First-principles data

Experiment gives unstrained Li2O (Fm-3m) a volume of 8.18 Å³/atom (diffraction).
Task: estimate the r²SCAN result for Li2O [P4_2/mnm] (+1.5% uniaxial strain along [100]) (remark: doubtful: the cell isn't fully relaxed).
Answer: mean atomic volume 9.3 Å³ per atom

Task: estimate the HSE06 result for CsAuF6 [R-3m] (+1% biaxial strain in the (0001) plane).
Answer: calculated minimum direct band gap 4.766 eV

Q: What does PET-OMAD-S+D3(BJ) (machine-learned potential) give for HfSnS4 [P-3m1]?
A: The mean atomic volume is 20.7 Å³ per atom.

Task: estimate the Tersoff (force field) result for ZnO [P3m1].
Answer: lowest optical phonon frequency at Γ (imaginary shown as negative) 66.30 1/cm

Q: What does r2SCAN+SOC give for BaPt2In2 [I4/mmm] (at 3 GPa)?
A: The calculated bandgap energy is 0.00 eV.

Task: estimate the PET-MAD-S 1.6 (machine-learned potential) result for Al4NAs2Sb [I-4].
Answer: G_Hill 44.62 GPa, polycrystalline Young's modulus (Hill) 113.3 GPa, C11 123.9 GPa, C12 59.09 GPa, C13 62.69 GPa and C33 119.2 GPa

Task: estimate the SOGGA11 result for SrSiF [R-3m] (remark: doubtful: it relaxed to a cell whose proportions differ from the given one's by over 8%).
Answer: lowest optical phonon frequency at Γ (imaginary shown as negative) 65.13 1/cm, one-third of the trace of the high-frequency dielectric tensor 7.642 and long-wavelength index of refraction (isotropic average) 2.764

Task: estimate the HSE06 result for ε-Au3In.
Answer: lowest optical phonon frequency at Γ (imaginary shown as negative) 46.92 1/cm

Task: estimate the r2SCAN+D3(BJ) result for ScIn2AuO6 [P-1].
Answer: harmonic average of the effective mass of holes over crystal directions 1.811 mₑ

Q: What does PET-OMat-S+D3(BJ) (machine-learned potential) give for orthorhombic Sb2Se3 [Pnma]?
A: The lowest optical phonon frequency at Γ (imaginary shown as negative) is 19.86 1/cm.

Task: estimate the GGA-PBEsol result for Sc4NiIr3 [I4/mmm].
Answer: lowest optical phonon frequency at Γ (imaginary shown as negative) 107.2 1/cm, ab-plane electron-phonon resistivity at 300 K 13.82 uOhm cm, phonon contribution to the c-axis resistivity at 300 K 5.042 uOhm cm, electron-phonon interaction constant lambda 0.133 and electron mean free path at 300 K 18.10 nm

Task: estimate the WC result for NaICl2 [C2/c] (+1% biaxial strain in the (001) plane).
Answer: elastic strain energy 0.049 meV/atom and direction-averaged in-plane stress σip (positive for tension) 0.149 GPa